With HSE, we obtain for LaInAl [Pnma] an E_f of -0.58 eV atom⁻¹. With GGA-PBEsol, we obtain for InPd₃ [Pmmn] an E_f of -0.45 eV atom⁻¹. Experiment gives InPd3 (I4/mmm) a formation enthalpy of -212.6 kJ/mol (powder, 320 K, liquid-tin solution calorimetry). With TM, we obtain for MgCd3Te4 [Pm-3m] an E_f of -0.41 eV atom⁻¹. With r2SCAN+SOC, we obtain for RhMgSb [F4̄3m] (remark: doubtful: it includes the strain energy of another functional's geometry) an E_f of -0.57 eV atom⁻¹. Calculations on Pb₃SnLi₂Cl₁₀ [P1] with GGA-PBEsol yield an E_f of -1.29 eV atom⁻¹. Calculations on NiFeTe [P3̄m1] with LDA yield an E_f of -0.09 eV atom⁻¹. Calculations on NbTa₂O₆ [P4₂/mnm] with LDA (remark: doubtful: it includes the strain energy of another functional's geometry) yield an E_f of -3.05 eV atom⁻¹. Calculations on BiAgSrBa [F4̄3m] with r²SCAN yield an E_f of -0.75 eV atom⁻¹. With r²SCAN, we obtain for Mn2Fe3Ni7 [F222] an E_f of -0.09 eV atom⁻¹. With SCAN, we obtain for La₄Ba₃O₉ [R3] (remark: doubtful: it includes the strain energy of another functional's geometry) an E_f of -3.40 eV atom⁻¹. Calculations on Ti5Cu2Ni [I4/mmm] with GGA-PBEsol yield an E_f of -0.07 eV atom⁻¹. Calculations on Bi₃Hg₄Ba₄K₄Sb [P4̄3m] with r2SCAN+D3(BJ) (remark: doubtful: it includes the strain energy of another functional's geometry) yield an E_f of -0.78 eV atom⁻¹.